Simulation summary

Calculations on Ag<sub>6</sub>Si (P4/mmm) with BEEF-vdW yield a volume of 19 Å3/atom.

With vdW-DF2, we obtain for V<sub>2</sub>CaO<sub>6</sub> (C2/m) ((001)-plane biaxial strain: -2.4%) a calculated E<sub>g</sub> (direct) of 2.841 eV.

Calculations on MnHgNa<sub>2</sub>Cl<sub>6</sub> (R3) (opposite spins on successive (10-10) layers) with HSE06 hybrid DFT yield a net magnetization of 0.0 μB/atom.

Calculations on In6WO12 (R-3) (on the lattice of Tl6WO12) with evGW0@PBEsol yield a calculated E<sub>g</sub> (direct) of 2.292 eV.

Calculations on Ta5VPt2 (P-4m2) (spins ferromagnetic) with HSE06 hybrid DFT yield a net magnetization of 0.1 μB/atom.

Calculations on Hf<sub>4</sub>TeSe<sub>3</sub> (C2) ((010)-plane biaxial strain: -1.6%) with DFT (PBEsol) yield a volume of 20 Å3/atom.

Calculations on W<sub>2</sub>VSe<sub>6</sub> (P-31m) with r2SCAN meta-GGA (remark: doubtful: it includes the strain energy of another functional's geometry) yield a ΔH<sub>f</sub> of -0.5 eV/atom.

Calculations on SnVSe<sub>3</sub>Te (Pm) with rev-vdW-DF2 yield a volume of 25 Å3/atom.

With DFT (PBEsol), we obtain for ZnTe (F-43m) (+1.12% shear strain between [110] and [001]) a hole conductivity effective mass (directional harmonic mean) of 0.184 m_e, an energy relative to the unstrained structure of 0.349 meV per atom and a shear stress τ of 0.358 GPa. Experimentally, unstrained ZnTe (F-43m) has a hole mass of 0.6 m_e (300 K).

With EV93, we obtain for LuHOSe (P2<sub>1</sub>/m) a mean electronic dielectric constant ε<sub>∞</sub> of 5.213 and a long-wavelength refractive index n<sub>∞</sub> averaged over polarisation directions of 2.283.

Calculations on Fe<sub>3</sub>Ba<sub>2</sub>O<sub>5</sub> (Cmmm) (same cell size and shape as Ba<sub>2</sub>Cu<sub>3</sub>O<sub>5</sub>) with DFT (PBEsol) yield an avg. NN distance r<sub>NN</sub> of 2.076 Å and an average nearest-neighbor distance at the 4-coordinate Fe site of 1.950 Å.

With SCAN, we obtain for Co<sub>2</sub>ReGe (Fm-3m) a density of states within about 0.2 eV of the Fermi energy of 0.436 states/eV per atom, an average Fermi velocity of 4.359 10⁵ m/s, a spin polarisation of the electronic states near the Fermi level of 50.02 % and a largest local spin magnetic moment μ<sub>spin</sub> of 1.708 μ_B.

Calculations on Pt<sub>5</sub>Pd (C2/m) (at p = 7.5 GPa) with EAM (force field) yield a volume of 15 Å3/atom.

Calculations on TiHfCa<sub>3</sub>O<sub>7</sub> (I4mm) with TASK yield a calculated E<sub>g</sub> (direct) of 2.966 eV.

Calculations on TiZrAl<sub>4</sub>O<sub>10</sub> (Amm2) with rigid-ion Morse (force field) yield a bulk elastic modulus of 201 GPa.

Calculations on Cu<sub>2</sub>GeS<sub>3</sub> (Imm2) (at p = 2.5 GPa) with PBEsol+D3(BJ) yield a calculated E<sub>gap</sub> of 0.0 eV. Experimentally, Cu2GeS3 (Cc) at ambient pressure has a band gap of 1.59 eV (exciton photoluminescence).

Calculations on InScSe<sub>2</sub> (P-3m1) with HSE06 hybrid DFT (remark: doubtful: it includes the strain energy of another functional's geometry) yield a ΔH<sub>f</sub> of -1.3 eV/atom.

Calculations on SnNiCuSe<sub>4</sub> (Imma) with r2SCAN meta-GGA yield a mass density of 6.253 g cm⁻³, an avg. NN distance r<sub>NN</sub> of 2.450 Å, an a-axis length of 7.475 Å, a unit-cell edge length b of 7.571 Å, a lattice constant c of 10.45 Å and an average nearest-neighbor distance at the 6-coordinate Ni site of 2.490 Å.

With HSE06 hybrid DFT, we obtain for SiGe<sub>4</sub>C<sub>3</sub> (I-42m) (+4.5% biaxial (100) strain at constant perpendicular cell length) an avg. NN distance r<sub>NN</sub> of 2.105 Å, a shortest Ge nearest-neighbour distance of 2.062 Å and a longest center-to-vertex distance in the Ge coordination polyhedron of 2.337 Å.

Calculations on GdYP2 (R-3m) with DFT (PBEsol) yield a density of states within about 0.2 eV of the Fermi energy of 0.116 states/eV per atom, a spin polarisation of the electronic states near the Fermi level of 16.80 % and a largest local spin magnetic moment μ<sub>spin</sub> of 6.792 μ_B.

Calculations on RhRu<sub>5</sub> (C2/m) ((001)-plane biaxial strain: +2.4%) with WC yield a calculated E<sub>gap</sub> of 0.0 eV.

Calculations on SnNaCl<sub>3</sub> (Cm) with MACE-MPA-0 (machine-learned potential) yield a modulus of rigidity (Hill average) of 5.00 GPa, an E<sub>Hill</sub> of 12.83 GPa, a Poisson's ratio (Hill) of 0.281, a longitudinal sound speed in the polycrystalline material of 2.501 km/s, a polycrystalline transverse sound velocity of 1.379 km/s and a Θ<sub>D</sub> (elastic) of 145.2 K.

With DFT (PBEsol), we obtain for MgRbP (P4/nmm) (remark: without LO-TO splitting) a maximum zone-center phonon frequency (no LO-TO splitting) of 334 cm-1.

With MACE-MPA-0 (machine-learned potential), we obtain for PtZnPb2O6 (R3) (R3 order with 47% unlike pairs) a volume of 15 Å3/atom.